First-principles data

ordered MoS0.25SeTe0.75 [No. 6]
functional: DFT-LDA
electron band mass: 0.56 m_0

ordered In0.8Ga0.2Sb (100) surface [No. 44], 6.8 Å thick
functional: GGA-PBEsol
surface energy σ: 0.49 J/m^2

ordered PtGe0.5Si0.5 (010) surface [No. 26], 6.0 Å thick
functional: GGA-PBEsol
electron work function: 4.81 eV

Al2InAs3 [No. 21]
functional: GGA-PBEsol
unit cell dimension a: 5.814 Å
lattice parameter b: 17.39 Å
cell length c: 5.813 Å

rock-salt MgSe [Fm-3m], (110) surface, 7.8 Å film
functional: GGA-PBE
surface energy σ: 0.63 J/m^2

CdSb (001) surface [No. 61], 17.1 Å thick
functional: GGA-PBEsol
electron affinity: 4.04 eV

LiB2C4 (010) surface [No. 38], 3.9 Å thick
functional: GGA-PBEsol
nearest-neighbor distance averaged over all atoms: 1.511 Å
distance between the top and bottom atomic planes of the slab: 2.370 Å
shortest interatomic distance d_min: 1.391 Å

Al3Ga3AsP2Sb3 [No. 157]
functional: PBE+D3(BJ)
mh* (harmonic average over directions): 0.164 m_0
E_mix (ref. GaAlAsSb and GaAlPSb, both P3m1): -1.492 meV/atom
GH: 36.79 GPa
Hill-averaged Young's modulus: 92.60 GPa
maximum zone-centre vibrational frequency of the computational cell: 384.8 cm^-1
polycrystalline Poisson's ratio ν (Hill average): 0.259

Ti2HfN3 [No. 164], vanadium substitutional on titanium, substituted fraction x = 1/8
functional: GGA-PBEsol
DOS within ~0.4 eV of EF: 0.379 states/eV per atom
spin polarization near the Fermi level: 0.96 %
total magnetic moment per cell: 0.269 Bohr magnetons
max. atomic spin moment ms: 0.283 Bohr magnetons

SrCo2As2 [I4/mmm]
functional: GGA-PBE
unit cell dimension a: 3.979 Å
cell length c: 11.65 Å
crystal density: 6.396 g/cm^3
nearest-neighbor distance averaged over all atoms: 2.524 Å
shortest interatomic distance d_min: 2.334 Å
experiment: a = 3.955 Å (single crystal, single-crystal XRD)

WTa (010) surface [No. 65], 11.6 Å thick
functional: GGA-PBE
calculated VBM–CBM gap: 0.00 eV

NiPdGeSi (100) surface [No. 31], 3.4 Å thick
functional: PET-OMat-S (machine-learned potential)
surface energy σ: 1.07 J/m^2

δ-TiH2, niobium substitutional on titanium, substituted fraction x = 1/8
functional: GGA-PBE
unit cell dimension a: 4.442 Å
average distance from the dopant site to its 8 nearest neighbors: 1.951 Å
ΔV/V (per-atom volumes): 1.331 %

triclinic KIO3, silicon substitutional on iodine (site 4 of 4), 25% Si substitution
functional: PBE+D3(BJ)
calculated largest gap near EF: 3.159 eV
calculated energy separation between the highest filled and lowest empty states: 0.000 eV
experiment: undoped KIO3 (P1): optical gap = 4.02 eV (single crystal, 298 K, optical absorption edge)

MoTiN2 (11-20) surface [No. 187], 7.1 Å thick
functional: GGA-PBE
electron work function: 4.01 eV

rock-salt TiC
functional: GGA-PBEsol
remark: doubtful: it includes the strain energy of another functional's geometry
formation energy per atom: -0.92 eV/atom
experiment: formation enthalpy = -184.1 kJ/mol (298.15 K, oxygen bomb calorimetry)

CdBaPF (100) surface [No. 129], 13.1 Å thick
functional: r2SCAN+D3(BJ)
electron affinity: 2.30 eV

Al3CuAg (11-20) surface [No. 156], 6.3 Å thick
functional: GGA-PBEsol
surface energy σ: 0.99 J/m^2

SiSSe [No. 156], 2D form, 2-layer-thick film
functional: DFT-LDA
calculated VBM–CBM gap: 0.39 eV

Al2Cu3Pt5 [No. 12], lead substitutional on platinum (next to 6 Cu and 6 Pt), substituted fraction x = 1/15
functional: GGA-PBEsol
DOS within ~0.4 eV of EF: 0.488 states/eV per atom

Ge3Si [C2/m]
functional: r²SCAN
formation energy per atom: 0.01 eV/atom

delta-ZnCl2
functional: MACE-MPA-0 (machine-learned potential)
formation energy per atom: -1.28 eV/atom
experiment: formation enthalpy = -415.1 kJ/mol, or -1.434 eV per atom (at 298 K)

GeAsSe, neutral Ge vacancy (site 1 of 2) in a sheet, 24-atom cell
functional: PBE+D3(BJ)
ionization potential: 4.97 eV

GdZn [Pm-3m]
functional: GGA-PBE
average volume per atom: 23.5 A^3/atom
experiment: volume = 23.68 Å³/atom (diffraction)

VNb3S4Se4, 2D form
functional: GGA-PBE
nearest-neighbor distance averaged over all atoms: 2.480 Å
geometric thickness (center to center of the outermost atoms): 3.232 Å
unit cell dimension a: 6.821 Å
average distance from V to its 6 nearest neighbors: 2.479 Å
average distance from Nb to its 6 nearest neighbors: 2.540 Å

ordered Hf0.5Zr0.5Si [No. 26]
functional: GGA-PBE
unit cell dimension a: 3.797 Å
lattice parameter b: 5.286 Å
cell length c: 6.962 Å
crystal density: 7.745 g/cm^3
nearest-neighbor distance averaged over all atoms: 2.601 Å
shortest interatomic distance d_min: 2.474 Å

ordered In0.75Ga0.25N [No. 215]
functional: GFN1-xTB (tight binding)
maximum zone-centre vibrational frequency of the computational cell: 442.7 cm^-1
E_mix (ref. GaN and InN, both F-43m): -39.75 meV/atom

Au2In2SnSb [Pmm2], Ag substituting for In (site 1 of 4), 1 in 8
functional: LAK
remark: doubtful: it includes the strain energy of another functional's geometry
energy of substitution: 0.10 eV

PbSe [No. 63]
functional: DFT-LDA
calculated smallest valence-to-conduction band gap at the same k-point: 0.642 eV
experiment: PbSe (rocksalt, Fm-3m): smallest direct gap = 0.29 eV (300 K)

ZrTiN [Pmn21], (100) surface, 7.8 Å film
functional: DFT-LDA
electron work function: 3.33 eV

Ta4ZrC5 [No. 166], neutral zirconium vacancy, 40-atom supercell, referenced to the pure elements
functional: SevenNet-0 (machine-learned potential)
E_f: 4.66 eV

MoSeTe, 2D form
functional: GGA-PBEsol
remark: doubtful
electron affinity: 4.80 eV